MACE-MPA-0+D3(BJ) (machine-learned potential) run on InGaAl₂O₆ in R3, ε_biax = -0.8% in the (0001) plane finished: volume = 10 Å³/atom
r2SCAN+D3(BJ) run on Ca₂SbTaO₆ in I4/m, at p = 6 GPa finished: volume = 13 Å³/atom
PET-MAD-S 1.6 (machine-learned potential) run on Ge2ZrNbO6 in Pmm2 finished: volume = 14 Å³/atom
PET-OMat-S (machine-learned potential) run on In2BiBr in Imm2, +2.25% biaxial strain in the (001) plane (remark: doubtful: it relaxed to a cell whose proportions differ from the given one's by over 8%) finished: volume = 33 Å³/atom
MACE-MPA-0 (machine-learned potential) run on Cs₂Fe₂Cl₃I₃ in Cm (remark: doubtful: it relaxed to a cell whose proportions differ from the given one's by over 8%) finished: volume = 39 Å³/atom
DFT-PBE run on Mg4SSeTe2 in Pm, at 0.5 GPa finished: volume = 29 Å³/atom
SevenNet-l3i5 (machine-learned potential) run on RbKCd₂F₆ in P4/mmm finished: volume = 18 Å³/atom
DFT-PBEsol run on Ba2BiTaS6 in Fm-3m finished: volume = 26 Å³/atom
DFT-PBE run on CaCdZn in Ima2, ε_biax = -1.5% in the (001) plane finished: volume = 24 Å³/atom
PBE+D3(BJ) run on AlB₃N₄ in Pmm2, at p = 4 GPa finished: volume = 9 Å³/atom
Stillinger-Weber (force field) run on Cd₂Zn₂S₃Te in P3m1 finished: volume = 24 Å³/atom
PET-OMat-S (machine-learned potential) run on Ga₄NPAs₂ in Amm2, ordered Imm2 structure with 50% unlike-atom pairs finished: volume = 20 Å³/atom
DFT-PBEsol run on RbBC₇ in Amm2 finished: volume = 14 Å³/atom
DFT-PBEsol run on SnSi₃C₄ in P4̄3m, -1.2% strain applied along the [111] axis finished: volume = 12 Å³/atom
GFN1-xTB (tight binding) run on WMoS4 in P-3m1, +1% biaxial strain in the (0001) plane finished: volume = 18 Å³/atom
Stillinger-Weber (force field) run on Zn₂SSe in Cm finished: volume = 21 Å³/atom
DFT-r2SCAN run on MgPbF₆ in P4/mmm, at p = 6 GPa finished: volume = 16 Å³/atom; vs measured: MgPbF6 (R-3) at ambient pressure: volume 13.88 Å³/atom (diffraction)
DFT-PBEsol run on LiNbO3-type magnesium metastannate, -3% strain applied along the [0001] axis finished: volume = 11 Å³/atom
DFT-PBEsol run on Cd4TeS3 in P-43m, +0.8% uniaxial strain along [111] finished: volume = 27 Å³/atom
rev-vdW-DF2 run on scacchite (manganese(II) chloride) (remark: not the ground state) finished: volume = 22 Å³/atom
DFT (LDA) run on ZrTi₂GeO₈ in P2, +3% strain applied along the [010] axis finished: volume = 12 Å³/atom
DFT-PBE run on FeCo₂NiB₄ in Pm finished: volume = 8 Å³/atom
PET-OMAD-S+D3(BJ) (machine-learned potential) run on CsRbSn₂Cl₆ in P4/mmm finished: volume = 32 Å³/atom
PET-OMat-S (machine-learned potential) run on Pd₄GeSi₃ in Pm, ε_biax = +2.4% in the (001) plane finished: volume = 16 Å³/atom